Simulation summary

HSE06@PBE predicts that rhombohedral SrCaPt$_3$O$_8$ (space group R3m) ([11$\bar{2}$0] axis strained uniaxially by -0.8%) (remark: doubtful: the k-points may have missed a band edge, or a crossing of bands) has a calculated energy gap of 2.52 eV. MACE-MPA-0 (machine-learned potential) predicts that rhombohedral Al$_2$NP (space group R$\bar{3}$m) has a lowest q = 0 optical phonon frequency ν$_{opt}$ (minus sign if imaginary) of 164.1 1/cm. LDA predicts that rhombohedral InAlO$_3$ (space group R3m) (in the GaAlO$_3$ lattice) (remark: doubtful) has a directionally averaged hole effective mass (harmonic mean) of 1.361 m_0. GFN1-xTB (tight binding) predicts that trigonal WMoS$_2$Se$_2$ (space group P3m1) (-1.5% isotropic strain within the (0001) plane) has a cell volume per atom of 17.6 Å³/atom. optB88-vdW gives fcc gold a bulk modulus B of 147 GPa. In the lab, it shows a bulk modulus of 171 GPa. r2SCAN predicts that orthorhombic RuNiGe$_2$ (space group Pmc2$_1$) (-1.2% isotropic strain within the (001) plane) has an electronic density of states near the Fermi level (within about 0.2 eV) of 0.253 states/eV per atom, a strain energy of 3.758 meV atom⁻¹ and an average in-plane normal stress (+ tensile, − compressive) of -3.370 GPa. PBE+U gives monoclinic Sr$_5$Co$_2$CrO$_{10}$ (space group Cm) a net spin moment of 0.22 μ_B/atom. r2SCAN+D3(BJ)-ATM gives Al3AsSb2 (space group P3m1) a calculated direct band gap of 0.723 eV. PBEsol predicts that Ga2Al2B3As7 (space group I-4m2) (+2.4% uniaxial strain along [100], other dimensions held) has a directionally averaged hole effective mass (harmonic mean) of 0.188 m_0, a strain energy of 5.580 meV atom⁻¹ and a stress along the uniaxial loading direction (positive for tension) of 3.928 GPa. PBE predicts that omega-titanium has an electronic density of states near the Fermi level (within about 0.2 eV) of 0.978 states/eV per atom, an average band velocity magnitude at E$_F$ of 2.214 10⁵ m/s and a total energy relative to the hexagonal close-packed (A3) phase of -5.43 meV atom⁻¹. r2SCAN gives SrPbTi2O6 (space group P4/mmm) (+0.75% biaxial strain in the (001) plane) (remark: doubtful) a directionally averaged hole effective mass (harmonic mean) of 1.628 m_0. PBEsol predicts that tetragonal ScInN$_2$ (space group I4$_1$/amd) (at a pressure of 10 GPa) has a relative volume variation of -4.550 %. LDA gives orthorhombic IrNbS (space group Pmn2$_1$) an enthalpy of formation of -0.53 eV/atom. PBEsol gives TaSi (space group Pnma) an electronic density of states near the Fermi level (within about 0.2 eV) of 0.527 states/eV per atom. LAK predicts that cubic EuBaHfTiO$_6$ (space group F$\bar{4}$3m) has a max. atomic spin moment m$_s$ of 6.447 μB. PBE predicts that orthorhombic Pd$_5$AuSn$_2$ (space group Amm2) has a cell volume per atom of 17.0 Å³/atom. PBE predicts that tetragonal SrC2 (space group I4/mmm) (+2% uniaxial strain along [001]) (remark: without LO-TO splitting) has a maximum zone-center phonon frequency (no LO-TO splitting) of 1847 1/cm. As measured, unstrained SrC2 (I4/mmm) has a highest zone-centre phonon of 1852 cm⁻¹ (Raman). PBE gives Mo2CoS4 (space group C2/m) a shortest Co–neighbor distance in the first coordination shell of 2.308 Å and a distance from cobalt to the furthest atom in its first coordination sphere of 2.333 Å. PBE gives orthorhombic Nb$_2$Ti$_3$N$_5$ (space group Immm) (in the Hf$_2$Ti$_3$N$_5$ lattice) an electronic density of states near the Fermi level (within about 0.2 eV) of 0.493 states/eV per atom. PBEsol0 predicts that anduoite (ruthenium diarsenide) has a calculated energy gap of 1.72 eV. Experiment gives it a band gap of 0.8 eV. PBEsol predicts that a nanosheet of WSSe has a calculated direct band gap of 1.829 eV. PW91 gives orthorhombic ditungsten carbide (W$_2$C) (space group Pnnm) an electronic density of states near the Fermi level (within about 0.2 eV) of 0.507 states/eV per atom. BLYP predicts that hexagonal Al$_2$BN$_3$ (space group P6$_3$mc) has an average electron effective mass of 0.37 m_0. GW (G0W0 from PBE) predicts that orthorhombic BC$_2$N (space group P222$_1$) (at a pressure of 4 GPa) has a calculated direct band gap of 3.552 eV. PBEsol predicts that monoclinic Al$_7$Ga$_2$P$_3$As$_6$ (space group Cm) ([100] axis strained uniaxially by -3%) has a lattice parameter a of 6.658 Å, a length of lattice vector b of 12.02 Å, a lattice constant c of 9.756 Å, a mass per unit volume of 3.704 g/cc, an avg. NN distance r$_{NN}$ of 2.391 Å and a shortest As–neighbor distance in the first coordination shell of 2.415 Å. PBEsol gives rhombohedral InGaPAs (space group R3m) a lowest q = 0 optical phonon frequency ν$_{opt}$ (minus sign if imaginary) of 54.48 1/cm. r2SCAN gives 4H-zinc sulfide a calculated energy gap of 2.78 eV. Experiment gives ZnS (P63mc) a band gap of 3.85 eV (4H). PBE gives tetragonal Ta$_4$MoWCo$_2$ (space group P4/mmm) an electronic density of states near the Fermi level (within about 0.2 eV) of 0.616 states/eV per atom, a spin polarization near the Fermi level of 49.82 % and a max. atomic spin moment m$_s$ of 1.086 μB. r2SCAN predicts that rhombohedral ScB$_4$N$_5$ (space group R3m) has a cell volume per atom of 7.2 Å³/atom. r2SCAN gives hexagonal ZrSiC$_2$ (space group P6$_3$mc) (remark: without LO-TO splitting) a maximum zone-center phonon frequency (no LO-TO splitting) of 844 1/cm. PET-MAD-S 1.6 (machine-learned potential) gives orthorhombic Hf$_2$Mo$_3$SiCN$_3$ (space group Imm2) a lowest q = 0 optical phonon frequency ν$_{opt}$ (minus sign if imaginary) of -77.32 1/cm. EAM (force field) gives CoAl2 (space group P-3m1) (remark: doubtful: it relaxed to a cell whose proportions differ from the given one's by over 8%) a bulk modulus B of 93 GPa.